Calculated properties

[WC] β′-AgZn: density of states within about 0.2 eV of the Fermi level = 0.244 states/eV per atom, mean Fermi velocity = 14.63 10⁵ m/s, shear modulus (Hill average) = 26.26 GPa, Young's modulus (Hill average) = 73.17 GPa, elastic constant C11 = 121.3 GPa, elastic constant C12 = 110.5 GPa [experiment: C11 = 101.9 GPa (ultrasonic pulse-echo data of Matsuo 1980)]
[GGA-PBEsol] orthorhombic MnCoNi2 (#47), -3.6% [100] uniaxial strain (remark: doubtful): energy relative to the unstrained cell = 14.11 meV/atom